DFT results

triclinic Ba₂Se₃ (barium selenide) [P1̄, triclinic], (010) surface, 9.8 Å thin film / r²SCAN+SOC / ionization potential (IP) 3.9 eV
CaPS3 [R-3], sheet, 2 layers / SCAN+rVV10 / ionization potential (IP) 7.1 eV
monoclinic Hf₃TiS₅Se₃ [Cm, monoclinic], nanosheet, 1L nanosheet / rVV10 / ionization potential (IP) 5.9 eV
hexagonal NaBeP (sodium beryllium phosphide) [P6₃/mmc, hexagonal], (112̄0) surface, 7.3 Å thin film / HSE06 / ionization potential (IP) 5.0 eV
WMo2Se3Te3, neutral Te-on-Se antisite (next to 3 Mo) in a sheet, 27-atom cell / PBEsol (remark: doubtful) / ionization potential (IP) 4.9 eV
CaBi2F8, (100) film, about 8 Å thick (on the ordered crystal's own axes) / LDA / ionization potential (IP) 8.7 eV
monoclinic ScBi₄SbTe₉ [Cm, monoclinic], nanosheet, 2 ML / LDA (remark: doubtful) / ionization potential (IP) 5.4 eV
orthorhombic RbSr₂TaO₅ (rubidium strontium tantalum oxide) [Immm, orthorhombic], (010) surface, 12.5 Å thin film / MS-PBEl / ionization potential (IP) 4.7 eV
rhombohedral Sc₂S₃ (scandium sulfide) [R3̄c, rhombohedral], (101̄0) surface, 5.5 Å thin film / r²SCAN+rVV10 / ionization potential (IP) 7.0 eV
rhombohedral AlBN₂ (112̄0) [R3m, rhombohedral], 8.5 Å thin film / r2SCAN / ionization potential (IP) 5.2 eV
ZrTeS4, sheet / HSE06 / ionization potential (IP) 6.5 eV
tetragonal Sr₂ScO₃Cl (100) [P4/nmm, tetragonal], 6.1 Å thin film / PBEsol / ionization potential (IP) 4.3 eV
orthorhombic K₃NbO₂S₂ (110) [Fmm2, orthorhombic], 13.7 Å thin film / PBEsol / ionization potential (IP) 5.3 eV
cubic Tl₂GeF₆ (110) [Fm3̄m, cubic], 9.0 Å thin film / r2SCAN / ionization potential (IP) 8.1 eV
CuAsSe2 [Pnma], sheet, 1 layer / LDA / ionization potential (IP) 4.7 eV
PtS2 [R-3m], sheet, 1 layer / SCAN / ionization potential (IP) 6.7 eV
Cd3Hg2S3Se2 [C2], (100) surface, 4.7 Å film / LDA / ionization potential (IP) 5.9 eV
pyrite PtN₂ (001), 4.8 Å thin film / PBEsol (remark: doubtful: the cell's symmetry or starting geometry may have kept it from a lower structure) / ionization potential (IP) 5.1 eV
LiSnAs [R-3m], (10-11) surface, 7.2 Å film / HSE06 / ionization potential (IP) 3.9 eV
monoclinic Cs₃BP₂ (110) [C2/c, monoclinic], 19.8 Å thin film / TASK / ionization potential (IP) 2.2 eV
tetragonal CdHg₄SSe₄ (100) [I4̄m2, tetragonal], 6.4 Å thin film / PBEsol / ionization potential (IP) 5.3 eV
monoclinic AuPS₂ [Pm, monoclinic], nanosheet, 1L nanosheet / r²SCAN+D3(BJ) (remark: doubtful) / ionization potential (IP) 5.0 eV
antimonselite (Sb₂Se₃), nanosheet, 2 ML / HSE06@PBE / ionization potential (IP) 5.3 eV [lab value: Sb2Se3 (orthorhombic, Pbnm setting, Pnma): ionisation energy = 5.13 eV ((100) face, XPS valence band edge and secondary electron cut-off)]
monoclinic TlNbOBr₄ [C2, monoclinic], nanosheet, 2 ML / SCAN+rVV10 / ionization potential (IP) 6.9 eV
β-SrCN₂ (101̄0), 4.6 Å thin film / PBEsol / ionization potential (IP) 4.3 eV
K5H3F2 [C2/m], (010) surface, 5.8 Å film / r2SCAN / ionization potential (IP) 3.6 eV
monoclinic SrSnS₂ (strontium tin sulfide) [Cm, monoclinic], (010) surface, 5.9 Å thin film / MS2 / ionization potential (IP) 3.9 eV
rhombohedral CaMgP₂Se₆ [R3, rhombohedral], nanosheet, 2 ML / r²SCAN+rVV10 / ionization potential (IP) 6.5 eV
orthorhombic HgS (mercury sulfide) [Pmn2₁, orthorhombic], (100) surface, 15.3 Å thin film / HSEsol / ionization potential (IP) 6.1 eV [lab value: HgS (phase not stated): ionisation energy = 5.9 eV (photoelectric threshold)]
orthorhombic ZnSe (zinc selenide) [Pmmn, orthorhombic], (010) surface, 12.3 Å thin film / HSE06 / ionization potential (IP) 6.2 eV [lab value: ZnSe (phase not stated): ionisation energy = 6.82 eV (photothreshold)]
tetragonal HfZrO₄ (hafnium zirconium oxide) [I4₁/amd, tetragonal], (110) surface, 7.1 Å thin film / HSE12s / ionization potential (IP) 6.4 eV
Ta2Se3 [P21/m], (010) surface, 5.0 Å film / HSE12 / ionization potential (IP) 5.0 eV